Computed values

Compound; Space group; Case; Functional; Cell volume per atom [Å³/atom]; observed
ordered Ta₀.₅Nb₀.₅C; P6̄m2; ε_biax = +0.8% in the (0001) plane; PBEsol; 13.0; -
AlGa₂In₂As₅; Cm; under uniaxial strain of +1% in the [001] direction; GFN1-xTB (tight binding); 24.1; -
Be₃CdS₂Te₂; Cmm2; -; PBEsol; 20.5; -
VGaSi₂; R3m; -; LDA; 14.1; -
Pb₂Ca; P6₃/mmc; ε_biax = -3% in the (0001) plane; r2SCAN+SOC; 32.6; -
TaTiGaO₆; P4₂nm; 2.5 GPa; PBEsol; 10.6; -
zirconium tetrachloride; P2/c; 8 GPa; PET-MAD-S 1.6+D3(BJ) (machine-learned potential); 21.4; ZrCl4 (P2/c) at ambient pressure: volume = 27.82 Å³/atom (diffraction)
WCdMg₂Se₆; Imm2; -; r2SCAN; 30.8; -
ZnTiIr2; Fm-3m; -1.6% biaxial strain in the (111) plane; PET-OMAD-S (machine-learned potential); 13.6; -
Ge3C; R3m; at 8 GPa; PBE; 16.4; -
Re₄Ru; I4/mmm; 3 GPa; PET-OMat-S (machine-learned potential); 14.7; -
Ga₄Li₁₂SO₁₁; Amm2; -; PET-OMat-S (machine-learned potential); 11.1; -
ordered Ge₀.₇₅Si₀.₂₅; P6̄m2; under uniaxial strain of -2% in the [0001] direction; GFN1-xTB (tight binding); 23.5; -
LuGaAl2O6; R3; -; SevenNet-l3i5 (machine-learned potential); 10.2; -
Al₂GaInP₄; Pmm2; -; PBEsol; 21.5; -
niobium phosphide; I4₁md; 6 GPa; optB88-vdW; 15.8; -
cubic SrHfO3; Pm-3m; -; PBE+U; 14.4; -
TaVS5; Pm; at 10 GPa; PET-OMat-S (machine-learned potential); 17.2; -
cubic GeTe; Fm-3m; -; PBEsol; 25.6; volume = 27.16 Å³/atom (diffraction)
Zn₅CdMg₂S₈; R3m; -; PET-OMat-S (machine-learned potential); 21.6; -
WMo2N3; P-3m1; +1% biaxial strain in the (0001) plane; PBEsol; 10.0; -
zincblende Si₀.₅Sn₀.₅; -; -; PBE; 27.9; -
HgSe₂; Pa3̄; -; PET-MAD-S 1.6 (machine-learned potential); 26.1; -
L12 Fe3Pd; Pm-3m; -; r2SCAN; 13.0; volume = 13.91 Å³/atom (diffraction)